Experiment gives Sn4Pt (Ccce) a volume of 23.39 Å³/atom (diffraction). rev-vdW-DF2 gives Sn4Pt in Ccce a volume of 25.5 Å3/atom.